Crystal, Space group, System, Theory, Remark, Formation energy [eV/atom], expt.
AgPb4O4Cl, P4/n, "sheet, 1 layer", rev-vdW-DF2, -, -1.02, -
hexagonal Al1 As3 Ga2 Mg1 Mn6, "P-6m2, no. 187", -, PBE, -, -0.19, -
cubic Li1 Zn1, "Pm-3m, no. 221", -, PET-OMat-S (machine-learned potential), -, -0.17, -
orthorhombic ordered Mg0.5Zn0.5O, "Pmn2_1, no. 31", -, PBEsol, -, -2.04, -
AgHF2, R-3m, -, PBE, doubtful: it includes the strain energy of another functional's geometry, -1.30, -
monoclinic Ca1 H4 Mg1, "P2_1/m, no. 11", -, LDA, -, -0.60, -
monoclinic Bi1 Sb3 Se6, "Cm, no. 8", "two-dimensional structure, 1-layer slab", r²SCAN+D3(BJ), -, -0.26, -
Mo2P2O, R-3m, -, PBE, doubtful: it includes the strain energy of another functional's geometry, -0.45, -
Bh-ordered CoPt, -, -, PBEsol, -, -0.02, "CoPt (P4/mmm): formation enthalpy -25 kJ/mol, or -0.13 eV/atom (thermochemical compilation)"
monoclinic Hf1 Pt1 S1 Se3, "Cm, no. 8", "two-dimensional structure, 1-layer slab", r2SCAN, doubtful: it includes the strain energy of another functional's geometry, -0.97, -
tetragonal Hf1 O6 Sr2 Ti1, "I4/m, no. 87", -, PBE, doubtful: it includes the strain energy of another functional's geometry, -3.33, -
monoclinic potassium gold(III) chloride, "P2_1/c, no. 14", -, PET-OMat-S (machine-learned potential), -, -1.13, formation enthalpy -609 kJ/mol (isoperibol solution calorimetry)
monoclinic C6 Nb1 Ti2 W3, "C2/m, no. 12", -, PET-OMAD-S (machine-learned potential), -, -0.42, -
In3AlGa2Se6, -, sheet, PBEsol, -, -0.53, -
Sc2Ge2S5, P-3m1, "sheet, 1 layer", LAK, doubtful: it includes the strain energy of another functional's geometry, -1.18, -
monoclinic Ge2 O6 Ti1, "C2, no. 5", -, LAK, doubtful: it includes the strain energy of another functional's geometry, -2.28, -
Ge2 S3 Se5 Sn2, -, two-dimensional structure, LAK, doubtful: it includes the strain energy of another functional's geometry, -0.21, -
orthorhombic Cl4 N4 Sn1 Ti1 Zr2, "Fmm2, no. 42", "two-dimensional structure, 1-layer slab", r²SCAN+D3(BJ), -, -1.53, -
cubic As1 Cl6 K1 Rb2, "Fm-3m, no. 225", -, SevenNet-l3i5+D3(BJ) (machine-learned potential), -, -1.60, -
In6AsP2Sb3, P31m, -, r2SCAN, -, -0.25, -
hexagonal Mo1 Sn2, "P6_222, no. 180", -, MACE-MPA-0 (machine-learned potential), -, 0.22, -
tetragonal As1 Lu1 P1 Sc1, "I-4m2, no. 119", -, PET-MAD-S 1.6 (machine-learned potential), -, -1.70, -
spinel CdGa2O4, Fd-3m, -, MACE-MPA-0 (machine-learned potential), -, -1.79, formation enthalpy -324.1 kcal/mol (298 K)
GeSb2Te4, R3m, "sheet, 1 layer", PET-OMat-S (machine-learned potential), doubtful: it includes the strain energy of another functional's geometry, -0.10, -